Calculated properties

Experimentally, undoped Cs2TeBr6 (Fm-3m) has an optical gap of 2.2 eV (optical). At the hybrid DFT (HSE06) level, bromine-site selenium (Se(Br)) in vacancy-ordered double perovskite Cs2TeBr6 (1 of 24 replaced) shows a theoretical largest gap near E_F of 1.887 eV, a theoretical energy separation between the highest filled and lowest empty states of 0.749 eV, a net magnetic moment of the simulation cell (spin only) of 1 Bohr magnetons and a maximum spin magnetic moment on a single atom of 0.277 Bohr magnetons.
According to DFT (PBEsol), GdY3Cu2O8 (space group Amm2) has a volume of 12.2 A^3/atom.
At the DFT-LDA level, Ag3AsS4 (space group Pmn21) shows a theoretical energy separation between the highest filled and lowest empty states of 0.371 eV.
According to DFT (r2SCAN), barium-site strontium (Sr(Ba)) (6-fold site) in Ba3MoO6 (space group C2/m) (1 of 12 replaced) has an a-axis length of 10.49 Å, a b of 6.087 Å, a c of 6.263 Å, a mean distance between the dopant and its 6 nearest neighbours of 2.472 Å and a ΔV_atom/V_atom of -1.653 %.
At the hybrid DFT (HSE06) level, gallium-site germanium (Ge(Ga)) in MgLaPd2Ga (space group I-4m2) (1 of 5 replaced) shows an energy of substitution of 0.13 eV.
According to hybrid DFT (HSE06), a neutral vacancy on the aluminum sublattice (V(Al)) (site 2 of 4) in Ti2TaAl9 (space group Fmmm) (calculated in a cell of 36 atoms) has a near-Fermi-level density of states (DOS, window half-width ≈ 0.4 eV) of 0.303 states/eV per atom.
At the r2SCAN+rVV10 level, the (100) surface of LaRhNiAl2 (space group P4/nmm) (4.3 Å film) shows a work function of 2.69 eV.
According to DFT (r2SCAN), PtNi2Si4 (space group R-3m) has a theoretical bandgap of 0.00 eV.
At the DFT (PBEsol) level, Au substituting for Ni in CoPd2Ni (space group P-6m2) (1 in 9) shows an energy of substitution of -0.14 eV.
At the DFT-LDA level, the (10-10) surface of IrNi5 (space group P-62m) (15.0 Å film) shows a magnetization M of 0.61 μ_B/atom.
According to DFT (PBEsol), Ti3WCo2 (space group P4/mmm) has a volume of 13.7 A^3/atom.
At the r2SCAN+D3(BJ) level, tellurium-site bismuth (Bi(Te)) (site 2 of 4) in WMoSe2Te2 (space group P3m1) (1 of 12 replaced) shows a theoretical energy separation between the highest filled and lowest empty states of 0.000 eV.
According to DFT (r2SCAN), Sr substituting for Rb in RbKCa2Sb2 (space group P4mm) (1 in 4) has an a-axis length of 5.281 Å, a c of 8.471 Å, an average distance from the dopant atom to the nearest neighboring atom of 3.484 Å and a ΔV_atom/V_atom of -2.342 %.
At the DFT (r2SCAN) level, Ge substituting for Al in IrCoPtAl (space group P4mm) (25% Ge) shows a near-Fermi-level density of states (DOS, window half-width ≈ 0.4 eV) of 0.458 states/eV per atom, a spin polarization near the Fermi level of -40.84 %, a net magnetic moment of the simulation cell (spin only) of 10.23 Bohr magnetons and a maximum spin magnetic moment on a single atom of 2.215 Bohr magnetons.
At the DFT (r2SCAN) level, a (110)-oriented B27 TiSi surface (7.9 Å slab) shows a mean NN distance of 2.440 Å, a z_max − z_min of the slab's atomic positions of 6.864 Å and a minimum distance between any two atoms of 2.350 Å.
When Cr (Im-3m) is measured, the mean surface energy is 2.3 J/m² (solid-vapor, at the melting point). According to DFT (PBEsol), a (311)-oriented alpha-Cr surface (11.5 Å slab) has a surface formation energy of 3.95 J/m².